Simulation summary

* TaPt6GeSi [P-6]: DFT-PBE (remark: doubtful: it includes the strain energy of another functional's geometry) formation energy from the elements -0.4 eV atom⁻¹
* HfGeO4 [Cmmm], (1 0 0) slab, thickness t = 9.8 Å: DFT-PBEsol CBM depth below vacuum 7.0 eV
* ZnCd3Se4 [P-43m]: MS2 (remark: doubtful: it includes the strain energy of another functional's geometry) formation energy from the elements -0.6 eV atom⁻¹
* delta-GaSe [P63mc]: DFT (LDA) orientationally averaged effective hole mass (harmonic average) 0.199 m0 [expt.: GaSe (P63mc): hole mass 1.33 m_e (film, 2 layers, in the basal plane, room-temperature ARPES)]
* IrPdGe [P4/nmm], (100) surface, 5.8 Å film: DFT-PBEsol calculated band gap 0.0 eV
* W2Zr [I41/amd], point defect Va(Zr)^{0}, (001)-oriented, in-plane biaxial strain of -2.4%, supercell size 24 atoms: DFT-PBE density of states N(E) averaged over approximately EF ± 0.4 eV 0.747 states/eV per atom
* Ni7Co2Fe3 [Pmm2], point defect Pt(Ni) (site 4 of 7), x_Pt = 14.3%: r²SCAN+rVV10 density of states N(E) averaged over approximately EF ± 0.4 eV 0.584 states/eV per atom, DOS spin polarization near EF -50.53 %, net μ_spin per cell 16.94 μB, largest single-site spin moment (m_max) 3.178 μB
* BiSbAs2O10 [P-1], point defect Sb(As)^{0}, relative to the pure elements, supercell of 28 atoms: DFT (LDA) (remark: doubtful: it includes the strain energy of another functional's geometry) formation energy 0.3 eV
* PbSn [Pmma], (110) surface, 11.8 Å film: WC calculated band gap 0.0 eV
* BiSbSe3 [R3m], atomically thin sheet, 1 ML: PBEsol+D3(BJ) formation energy from the elements -0.2 eV atom⁻¹
* Sn3Ge5S4Se4 [Pm], sheet, 2 layers: GLLB-SC calculated direct band gap 1.288 eV
* NbTaHfN3 [P21/m]: AM05 density of states N(E) averaged over approximately EF ± 0.4 eV 0.303 states/eV per atom